First-principles data

tetragonal EuIrGe3 (europium iridium germanide) (I4mm) by HSE -> m_spin(Eu) 6.89 μ_B
α-As2Te3 (C2/m) by HSEsol, Reuss's bound, as under hydrostatic pressure -> bulk modulus B 24 GPa [measured: bulk modulus 24 GPa (powder, high-pressure X-ray diffraction)]
monoclinic Na3AlF6 (sodium aluminum fluoride) (P21/c) by GGA-PBE -> mean atomic volume 12 Å^3/atom [measured: volume 11.75 Å³/atom (diffraction)]
monoclinic LiSrBO3 (P21/c), structure from r2SCAN relaxation by G0W0@PBE -> calculated energy band gap 7.2 eV [measured: LiSrBO3 (P21/c): optical gap 5.81 eV (powder, Gd-doped phosphor study, sol-gel, diffuse reflectance)]
tetragonal Sr2CuO2Cl2 (I4/mmm) by HSE06+D3 -> optical dielectric constant 3.82 [measured: electronic permittivity 3.8 (quoted experimental value)]
Sr2CaWO6 (P21/c) by LDA -> mean atomic volume 13 Å^3/atom [measured: volume 13.84 Å³/atom (293 K, diffraction)]
orthorhombic La-Au compound LaAu (Pnma) by revPBE -> ΔEf -0.8 eV per atom
triclinic Ba6Al4(B6O13)(B6O14)(BO3)2 (P-1), structure from r2SCAN relaxation by HSE -> calculated energy band gap 6.3 eV
B1 CeS by r2SCAN+D4 -> bulk modulus B 76 GPa [measured: bulk modulus 82 GPa]
double perovskite Ca2AlNbO6 by r2SCANh -> a-axis length 5.349 angstrom, lattice parameter b 5.412 angstrom, c 9.277 angstrom, angle between the a and c axes 125.08 ° [measured: a = 5.378, b = 5.416 Å (diffraction, on the paper's own axes)]
Cs2AgBiCl6 double perovskite (Fm-3m) by LAK -> bulk modulus B 29 GPa
AuCu3-type UAl3 by HSE -> m_spin(U) 2.42 μ_B
C15 ZrV2 by LDA -> a-axis length 7.179 angstrom [measured: a = 7.438 Å (C15, X-ray diffraction)]
orthorhombic Cd4P2I3 (Pbca) by HSE -> ΔEf -0.4 eV per atom
MnAl2O4 spinel (Fd-3m) by r²SCAN -> bulk modulus B 201 GPa [measured: bulk modulus 200 GPa (single crystal, Brillouin scattering)]
LiV3O8 (P21/m) by r2SCAN+D4 -> ΔEf -2.5 eV per atom